Computed values

compound, space group, system, functional, result, observed
Hf2ZnB2, "Cmmm, orthorhombic", -, r2SCAN, enthalpy of formation -0.75 eV per atom, -
YIrGe2, Immm, -, r2SCAN, net spin moment 0.00 μB per atom, -
SrMg2(PO4)2, "P-3, trigonal", -, r2SCAN, modulus of rigidity 29 GPa; Young's modulus (Y) 78 GPa, -
LiVMoO6, Cm, "ion: Li, by: vacancy, directions: 1", a learned potential (on structures that it relaxed and DFT didn't), MLIP migration energy for vacancy-mediated Li diffusion along the most favorable pathway 0.32 eV, -
Sc2GeSe, "R-3m, rhombohedral", -, r2SCAN, enthalpy of formation -1.43 eV per atom, -
K3FeAs2O6, "P-3m1, trigonal", -, r2SCAN+U, crystallographic density D_x 3.71 g/cm³; energy relative to competing phases 32 meV per atom, -
MgAu2SnS4, "P-42m, tetragonal", -, AFQMC on cohesion (against r2SCAN), AFQMC correction to the cohesive energy 0.06 eV per atom, -
TlLaS2, R-3m, -, r2SCANh, net spin moment 0.00 μB per atom, -
Cs2CuMnCl6, "C2/m, monoclinic", -, r2SCANh, site magnetic moment (max.) 4.45 Bohr magnetons; μ_0M 0.16 T; energy change from FM to the most stable non-FM ordering -3 meV per magnetic atom, -
CsCl-type ZrZn, -, -, r2SCAN, volume per atom 18.4 Å^3/atom, volume 18.56 Å³/atom (diffraction)
BaPd3P2, "C2/m, monoclinic", -, HSE06 with spin-orbit coupling, calculated bandgap energy 0.00 eV, -
Ca6HfSe8, "Fm-3m, cubic", -, r2SCAN+rVV10, enthalpy of formation -2.17 eV per atom, -
KSb2Se4, P-1, -, r2SCAN, enthalpy of formation -0.58 eV per atom, -
Sr3CrN3, "P63/m, hexagonal", "(11-22)-oriented surface, no spin", r2SCAN, surface formation energy 0.87 J/m², -
Y2SeS2, "Pnma, orthorhombic", (100)-oriented surface, r2SCAN, ionization energy 5.80 eV, -
Y2Ir2Si, "C2/c, monoclinic", (11-1)-oriented surface, r2SCAN, surface formation energy 1.35 J/m², -
ThMoSi2, "Cmcm, orthorhombic", -, r2SCAN, crystallographic density D_x 8.32 g/cm³; energy relative to competing phases 67 meV per atom; cohesive energy of the solid 5.75 eV per atom; total density of states (TDOS) at E_F 0.65 per eV per atom, -
zinc-blende magnesium telluride, -, -, r2SCAN+rVV10, volume per atom 33.4 Å^3/atom, MgTe (P63mc): volume 33.00 Å³/atom (diffraction)
AgCuZnGeTe4, "I-4, tetragonal", -, HSE06, HSE06 bulk modulus 47 GPa; G_HSE06 21 GPa; E (HSE06) 55 GPa, -
Th3P4-type La3Te4, -, -, r2SCAN, enthalpy of formation -1.86 eV per atom, -
Cd5OS4, "I-4m2, tetragonal", -, r2SCAN+rVV10, modulus of rigidity 15 GPa; Young's modulus (Y) 42 GPa, -
Fe7Ge, "R-3m, rhombohedral", "double counting: fixed, bands: r2scan, kelvin: 600", r2SCAN+DMFT at 600 K with a fixed double counting, magnetic-ion PDOS normalized to the total DOS at the poorer DMFT gap edge (0 when the gap is absent or determined by a wide band) 0.00 %; DMFT average long-lived local moment per Fe atom 1.63 Bohr magnetons, -
Ge2Te3, "P-31m, trigonal", -, HSE06, calculated bandgap energy 1.41 eV, -
cubic barium difluoride, "Fm-3m, cubic", -, "diffusion Monte Carlo on cohesion (with LDA's fixed nodes, against r2SCAN+rVV10)", DMC correction to the cohesive energy -0.16 eV per atom, -
ScTiO3, R-3, -, G₀W₀@HSE06, "minimum direct quasiparticle gap within a single spin channel (G_0W_0, HSE06 starting point) 2.83 eV; CBM exchange splitting (G0W0, HSE06 starting point) 0.00 eV; HSE06+G0W0 band gap 2.77 eV; exchange splitting of the valence band maximum from G0W0 on top of HSE06 0.00 eV", -
Li2AgSb, "F-43m, cubic", -, r2SCAN, net spin moment 0.00 μB per atom, -
Ba3LaH8, "Pm-3m, cubic", (110)-oriented surface, r2SCAN, surface formation energy 0.57 J/m², -
fluoborite (Mg3(BO3)F3), -, -, derived from r2SCAN and from diffusion Monte Carlo on cohesion (with LDA's fixed nodes), DMC atomization energy per unit volume 0.535 eV/Å³, -
NiGaO3, "P-1, triclinic", -, G₀W₀@HSE06, "minimum direct quasiparticle gap within a single spin channel (G_0W_0, HSE06 starting point) 2.54 eV; CBM exchange splitting (G0W0, HSE06 starting point) 0.00 eV; HSE06+G0W0 band gap 2.52 eV; exchange splitting of the valence band maximum from G0W0 on top of HSE06 0.00 eV", -
Mn3Ni5, Cmmm, (221) surface, r2SCAN+rVV10, E_vac − E_F 4.80 eV, -
RuP3, "P-1, triclinic", -, HSE06, calculated bandgap energy 1.92 eV, -
Fe4Al3Ge, "Pmmm, orthorhombic", -, r2SCAN, crystallographic density D_x 6.12 g/cm³; energy relative to competing phases 64 meV per atom; cohesive energy of the solid 4.31 eV per atom; total density of states (TDOS) at E_F 0.50 per eV per atom, -